{"compound": "triclinic AlGa3In3As7", "space_group": "P1", "method": "HSE06 hybrid DFT", "lattice parameter a [Å]": 4.143, "b-axis lattice constant [Å]": 9.290, "unit cell dimension c [Å]": 10.14}
{"compound": "MgPtPdAu", "space_group": "Pmmm", "system": "neutral Pd-on-Pt antisite, 32-atom cell", "method": "HISS", "DOS within ~0.4 eV of E_F [states/eV per atom]": 0.324}
{"compound": "ScAu2Si", "space_group": "Cmcm", "system": "(001) surface, 6.9 Å film", "method": "DFT (PBEsol)", "DOS within ~0.2 eV of E_F [states/eV per atom]": 0.611}
{"compound": "tetragonal AuIr2Si2", "space_group": "I4/mmm", "system": "(101) surface, 3.5 Å slab", "method": "BEEF-vdW", "remark": "doubtful: it includes the strain energy of another functional's geometry", "γ_surf [J/m²]": 1.72}
{"compound": "hexagonal VTiC2", "space_group": "P63/mmc", "system": "(11-20) surface, 7.4 Å slab", "method": "DFT (PBEsol)", "vacuum work function [eV]": 3.93}
{"compound": "tetragonal Al2Ni2Co", "space_group": "I4/mmm", "system": "(001) surface, 7.2 Å slab", "method": "r2SCAN+rVV10", "γ_surf [J/m²]": 2.76}
{"compound": "hexagonal lithium peroxide", "system": "Co on the Li site (Co_Li) (site 1 of 2), substituted fraction x = 1/36", "lab value": "undoped LiO (P63/mmc): optical gap 3.0 eV (powder, 295 K, UV/Vis diffuse reflectance)", "method": "DD-r2SCANH", "theoretical width of the largest electronic gap close to E_F [eV]": 4.503, "theoretical gap between the highest occupied and lowest unoccupied levels [eV]": 4.503, "total spin magnetic moment of the cell [μ_B]": 2, "highest spin moment of any atom [μ_B]": 1.938}
{"compound": "rhombohedral ZnHg2MgS4", "space_group": "R3m", "system": "(11-20) surface, 4.0 Å slab", "method": "r2SCAN meta-GGA", "γ_surf [J/m²]": 0.26}